First-principles data

| formula | space group | functional | volume [Å³/atom] | experimental value |
|---|---|---|---|---|
| triclinic SnMo$_2$F$_8$ | #2 | r2SCAN meta-GGA | 16.8 | - |
| Ni15VSi8O32 | Cm | r2SCAN+U | 9.4 | - |
| KRh2HgPb5 | I4/mcm | r2SCAN meta-GGA | 28.3 | - |
| SrSc4Ru2Sn | Cmcm | r2SCAN+rVV10 | 22.7 | - |
| monoclinic La$_9$O$_9$(O$_3$)(O$_2$)$_4$ | #8 | r2SCAN meta-GGA | 15.7 | - |
| cuprite (red copper oxide) | - | HSE06 hybrid DFT | 13.1 | volume = 12.97 Å³/atom (diffraction) |
| BaPd | Cmcm | r2SCAN meta-GGA | 30.6 | - |
| BeSnP2 | P-4m2 | r2SCAN+rVV10 | 19.9 | - |
| CdZn3O4 | P3m1 | r2SCAN meta-GGA | 12.8 | - |
| Ag8Mn7ThF48 | #1 | r2SCAN+U | 13.2 | - |
| tetragonal LiCuSiS$_3$ | #136 | r2SCAN+rVV10 | 20.1 | - |
| orthorhombic CeNiCu | #62 | DFT (PBEsol) | 16.5 | - |